Calculated properties

formula; space group; system; measured; theory; remark; result
Fe₅Ir₄(301) surface; I4/mmm; -; -; r²SCAN; -; work function φ 5.06 eV
Ir₅Be₆Ga; Immm; -; -; r²SCAN; -; magnetization M 0.00 μB/atom
Y₂Zn₃(112) surface; Immm; -; -; r²SCAN; -; work function φ 3.54 eV
Hg₂NiTeO₆; R3̄; -; -; r²SCAN; -; cell volume per atom 11.8 Å³/atom
In3AlO6; R-3; -; -; r²SCAN; -; "degree of elongation of the equilibrium particle shape 1; flatness of the Wulff polyhedron 1.02; Wulff-averaged surface energy 1.35 J m⁻²; E_form (5 nm NP) -2.059 eV/atom; particle sphericity from the Wulff construction 0.91"
Hg16Cd15MoO16Se16; P1; -; -; r²SCAN; -; cell volume per atom 21.7 Å³/atom
Zr₂TiN₃; Immm; -; -; GGA-PBEsol; -; ΔE_f -1.88 eV/atom
BaY₇Mo₈F₄₈; R3̄; -; -; r²SCAN+U; the magnetic order is undecided; magnetization M 0.17 μB/atom
SbSiTe3; R-3; temperature: 300, carriers: holes, doping: 19; band gap 0.6 eV (powder, optical absorption edge); r²SCAN's bands with HSE06's correction to the gap (with spin-orbit coupling); -; calculated band gap in the presence of spin-orbit coupling 0.75 eV
Ca₃MgO₄; Cmmm; -; -; r²SCAN0; -; ΔE_f -3.07 eV/atom
LaMg₂Ni(130) surface; Cmcm; no spin; -; r²SCAN; -; work function φ 3.25 eV
Zn2TeSe; R3m; interstitial Ni; -; r²SCAN+rVV10; -; "interstitial nickel binding energy -1.73 eV; ΔV on adding one Ni atom 5.7 Å^3; change in total magnetic moment of the cell on adding one Ni atom 0.00 μB"
ZnNi₂O₃(O₂); C2/m; -; -; r²SCAN; -; "density 5.14 g cm⁻³; ΔE vs. competing phases 140 meV atom⁻¹; cohesive energy of the solid 4.10 eV/atom; DOS(E_F) 0.12 per eV per atom"
Pd₄SnAs; P2₁/m; -; -; r²SCAN; -; ΔE_f -0.42 eV/atom
W24Mo7Sn; Fm-3m; (111) surface; -; r²SCAN; -; surface formation energy 3.25 J m⁻²
MgRh₆SiAs₃(101̄0) surface; P6̄m2; -; -; r²SCAN; -; surface formation energy 1.54 J m⁻²
calcite lutetium orthoborate; -; -; volume 11.31 Å³/atom (diffraction); r²SCAN; -; cell volume per atom 11.3 Å³/atom
Sr₂MnAs₂; Ibam; -; -; r²SCAN+rVV10; -; calculated band-gap energy 1.33 eV
HfFe₆Ge₄Si₂; P6/mmm; -; -; r²SCAN; -; "shear modulus of elasticity 97 GPa; Young's modulus of elasticity 241 GPa"
Ti₆Ni₇Ga₁₆(100) surface; Fm3̄m; no spin; -; r²SCAN; -; work function φ 4.47 eV
Ca8Y7Bi8MoSe32; C2/m; -; -; HSEsol; the magnetic order is undecided; magnetization M 0.05 μB/atom
HgSnSe; P21/m; -; -; r²SCAN+rVV10; -; ΔE_f -0.25 eV/atom
SrFeTeO6; C2; -; -; HSE; -; calculated band-gap energy 2.11 eV
β-zirconium(310) surface; -; -; Zr (Im-3m): work function 4.13 eV (above the allotropic transition point); r²SCAN; -; work function φ 3.46 eV
CuIn₃Sb₂Te₂; P4̄m2; -; -; HSE06+D3; -; cell volume per atom 31.2 Å³/atom
Pt15Sc16VO56; R-3m; -; -; r²SCAN; the magnetic order is undecided; "highest magnetic moment on any atom 0.77 μB; saturation magnetisation μ_0M_s 0.01 T"
Gd₃Rh₂Tl₃(202̄1) surface; P6̄2m; -; -; r²SCAN; -; surface formation energy 0.96 J m⁻²
CaCo₂Si₃(114) surface; I4/mmm; no spin; -; r²SCAN; -; work function φ 3.99 eV
BaPd₃Ag₂; P6/mmm; -; -; r²SCAN; -; cell volume per atom 20.4 Å³/atom
Hf₈C₃N₂(221) surface; C2/m; -; -; r²SCAN; on (221), with the saddle 0.12 eV below the gas; r2SCAN activation energy for H₂ dissociation from the gas phase 0 eV
KYTe₂(101̄4) surface; R3̄m; -; -; r²SCAN; -; ionisation energy 4.79 eV
Rh₅HgGa₄(001) surface; P4/mmm; -; -; r²SCAN; -; surface formation energy 1.24 J m⁻²